Simulation summary

With GGA-PBE, we obtain for the (010) facet of Fe3Co (space group Cmmm) (d_slab = 8.1 Å) an E_surf of 2.34 J/m^2.

With GGA-PBEsol, we obtain for ordered CrMo0.25W0.75N2 (space group P-3m1) (remark: doubtful) an average volume per atom of 8.9 Å3/atom.

With MACE-MPA-0 (machine-learned potential), we obtain for Nb2WMo2 (space group I4/mmm) a C44 of 54.61 GPa, a Poisson's ratio (Hill) of 0.357, a v_L (polycrystal) of 5.892 km s⁻¹, a v_t (polycrystal) of 2.779 km s⁻¹ and a θ_D from the mean sound velocity of 364.2 K.

Calculations on a substitutional F impurity at the O site (next to 1 Nb) in barium iron niobate (space group P4/mmm) (x_F = 16.7%) with GGA-PBE yield an average DOS within approximately ±0.4 eV of the Fermi level of 0.244 states/eV per atom, a near-E_F spin polarization of -56.38 %, a net spin magnetization integrated over the cell of 3.598 μB and a maximum spin magnetic moment on a single atom of 3.255 μB.

Calculations on Rb2PdC2 (space group P-3m1) with GGA-PBEsol yield an E_f of 0.08 eV/atom.

Calculations on the (11-20) surface of hexagonal-diamond Ge (space group P63/mmc) (16.2 Å film, hydrogen-capped) with GGA-PBE yield a film thickness t between the outermost non-hydrogen atom centers of 14.06 Å and a minimum interatomic distance excluding H atoms of 2.460 Å.

Calculations on Ge6Si3C (space group Cm) with GFN1-xTB (tight binding) yield an average volume per atom of 21.1 Å3/atom.

Calculations on the (110) surface of B2 HfRu (space group Pm-3m) (6.8 Å film) with vdW-DF-cx yield an E_surf of 2.84 J/m^2.

With GGA-PBEsol, we obtain for K4SeTe (space group R-3m) an E_f of -1.04 eV/atom.

With PBE+D3(BJ), we obtain for BiSb3Se2Te2S2 (space group Cm) an E_f of -0.24 eV/atom.

With PBE+D3(BJ), we obtain for a two-dimensional crystal of ordered Ge0.5Si0.5CrTe3 (space group R3) (2-layer) a mean nearest-neighbour distance of 2.556 Å, a thickness between the outermost atoms of 10.13 Å and an avg. interlayer spacing of 6.683 Å.

Calculations on a neutral In antisite on the As site (site 3 of 3) in ordered In0.4Al0.6As (space group C2) (40-atom host supercell) with GGA-PBE (remark: doubtful) yield a net spin magnetization integrated over the cell of 0.366 μB and a maximum spin magnetic moment on a single atom of 0.028 μB.

Calculations on spinel Si2GeN4 with GGA-PBEsol yield a frequency of the highest optical mode at Γ in the computed cell of 927.1 cm-1 and a mixing energy relative to Si3N4 and Ge3N4 in the Fd-3m structure of -55.11 meV/atom.

With GGA-PBEsol, we obtain for the (11-20) facet of IGZO (space group R3m) (d_slab = 6.6 Å) an E_vac − E_VBM of 6.33 eV.

With PET-OMAD-S (machine-learned potential), we obtain for tin disulfide (space group Fd-3m) an average volume per atom of 22.9 Å3/atom.

Calculations on the (11-20) facet of InBP2 (space group R3m) (d_slab = 3.6 Å) with GGA-PBEsol yield an E_vac − E_VBM of 5.40 eV.

With r²SCAN, we obtain for the (11-20) surface of Cd2HgSeTe2 (space group P3m1) (9.0 Å film) (remark: doubtful: it includes the strain energy of another functional's geometry) an E_surf of 0.21 J/m^2.

With r²SCAN, we obtain for the (010) facet of ordered TiSi0.5Ge0.5 (space group P21/m) (d_slab = 9.1 Å) an E_vac − E_F of 3.97 eV.

In the lab, CsI (B2, Pm-3m) shows a formation enthalpy of -1.796 eV/atom (298.15 K). With MACE-MPA-0 (machine-learned potential), we obtain for rocksalt cesium iodide an E_f of -1.68 eV/atom.

With GGA-PBEsol, we obtain for the (100) surface of Y2Pd2Pb (space group P4/mbm) (11.6 Å film) an E_vac − E_F of 3.13 eV.

Calculations on a two-dimensional crystal of NbWReS6 (space group Cm) (1 monolayer) with rev-vdW-DF2 (remark: doubtful: it includes the strain energy of another functional's geometry) yield an E_f of -0.96 eV/atom.

Calculations on the (010) facet of Na2ZnGeO4 (space group C2/m) (d_slab = 4.5 Å) with HSE06@PBE yield an electron affinity (EA) of 2.99 eV.

Calculations on the (110) facet of niobium phosphide (space group I41md) (d_slab = 5.9 Å) with LAK (remark: doubtful: it includes the strain energy of another functional's geometry) yield an E_surf of 1.94 J/m^2.

With GGA-PBEsol, we obtain for the (110) facet of B2 NiMn (space group Pm-3m) (d_slab = 4.1 Å) an average DOS within approximately ±0.2 eV of the Fermi level of 0.673 states/eV per atom, a near-E_F spin polarization of -21.45 % and a maximum spin magnetic moment on a single atom of 3.627 μB.

With GGA-PBEsol, we obtain for the (100) surface of Ni2GeSi (space group P21) (9.2 Å film) an E_surf of 0.76 J/m^2.

With GGA-PBEsol, we obtain for the (110) facet of tin diselenide (space group I-42d) (d_slab = 10.2 Å) an E_vac − E_VBM of 5.91 eV.

With HSE, we obtain for alpha-germanium nitride a calculated widest DOS gap near the Fermi level E_F of 3.862 eV and a calculated occupied-unoccupied gap of 3.862 eV.

Calculations on a neutral vacancy on the Sn sublattice (next to 6 Se) in ordered CdSnS0.5Se1.5 (space group R3m) (32-atom host supercell) with LDA yield an average nearest-neighbor outward relaxation at the defect site of -0.019 Å and a maximum host-atom displacement of 0.181 Å.

Calculations on Mg2Ti3SnO10 (space group Cm) with LDA yield an average volume per atom of 11.4 Å3/atom.

Calculations on alpha-tungsten disilicide with GGA-PBEsol yield an average DOS within approximately ±0.2 eV of the Fermi level of 0.086 states/eV per atom.

Calculations on ordered Mg0.25Cd0.75Se0.5Te0.375S0.125 (space group Cm) with GGA-PBEsol yield an average electron effective mass of 0.09 m_0.

As measured, Co (cubic close-packed (fcc), nanocrystalline, Fm-3m) has an ordered moment of 1.8 μB (film, 21.6 nm, for Co, 300 K, SQUID magnetometry). With SCAN, we obtain for cobalt (space group Fm-3m) an average DOS within approximately ±0.4 eV of the Fermi level of 0.610 states/eV per atom, a near-E_F spin polarization of -60.53 % and a maximum spin magnetic moment on a single atom of 1.839 μB.